PBE run on HfZr2CrF12 (space group R-3m), on the lattice of HfZr2MoF12 finished: density of electronic states g(E) within roughly 0.4 eV on either side of the Fermi level = 0.567 states/eV per atom, spin polarisation in the vicinity of the Fermi level = 31.49 %, maximum spin magnetic moment on a single atom = 3.955 Bohr magnetons
PBE+D3(BJ) run on MgO₃Zn₂ (space group P3̄m1, No. 164), (0001)-plane biaxial strain: +4.5% finished: V/N = 10.3 A^3/atom
PBE run on CoNiO2 (space group R-3m), -3.6% biaxial strain in the (0001) plane finished: magnetic moment = 0.25 μB/atom
PBEsol run on PdFe (space group Pm-3m), on the lattice of CoFe finished: mean NN distance = 2.434 Å, mean bond length between the Pd site and its 8 nearest neighbours = 2.434 Å
PBEsol run on AsCd (space group Pbca, No. 61), (001)-plane biaxial strain: +0.8% finished: lattice constant a = 6.008 Å, lattice constant b = 7.882 Å, unit cell dimension c = 7.963 Å, crystallographic density D_x = 6.600 g/cm³, mean NN distance = 2.550 Å, smallest first-neighbour distance of cadmium = 2.639 Å [lab value: AsCd (Pbca): a = 5.993, b = 7.819, c = 8.011 Å (powder, X-ray diffraction, on the paper's own axes); unstrained AsCd (orthorhombic, Pbca): density 6.63 g/cm³]
PBEsol run on AlGa₇Sb₈ (space group P3m1, No. 156) finished: crystallographic density D_x = 5.396 g/cm³, mean NN distance = 2.647 Å, lattice constant a = 4.315 Å, unit cell dimension c = 28.43 Å, mean bond length between the Sb site and its 4 nearest neighbours = 2.650 Å
PBE+U run on AlMnO₆Sr₃ (space group C2/c, No. 15) finished: V/N = 13.9 A^3/atom
r2SCAN run on Fe2Se3O9 (space group P63/m), +1.5% uniaxial strain along [0001] (remark: not the ground state) finished: V/N = 14.3 A^3/atom [lab value: unstrained Fe2Se3O9 (P63/m): volume 14.04 Å³/atom (293 K, diffraction)]
PBEsol run on GaIn₃Se₂Te₂ (space group C2, No. 5), uniaxial [001] strain of -2.4%, laterally clamped finished: strain-induced change in total energy = 3.779 meV per atom, uniaxial stress (+ tensile, − compressive) = -1.800 GPa
PBEsol run on Au3In4 (space group I4/mmm) finished: density of electronic states g(E) within roughly 0.2 eV on either side of the Fermi level = 0.293 states/eV per atom
LDA run on CaFeH₆Mg (space group F4̄3m, No. 216), (110)-plane biaxial strain: +1.5% finished: V/N = 8.0 A^3/atom
PBEsol run on Al₃AsSb₂ (space group P3m1, No. 156), (101̄0)-plane biaxial strain: -1% finished: unit cell dimension c = 10.31 Å, crystallographic density D_x = 4.126 g/cm³, mean NN distance = 2.552 Å, smallest first-neighbour distance of antimony = 2.619 Å, maximum distance from Sb to its first-shell neighbors = 2.649 Å, (101̄0) out-of-plane strain = 0.716 %